crystal & space group & functional & cell volume per atom [A^3/atom] & lab value \\
\hline
antifluorite Li2Te & Fm-3m & r2SCAN & 23.1 & volume = 22.93 Å³/atom (diffraction) \\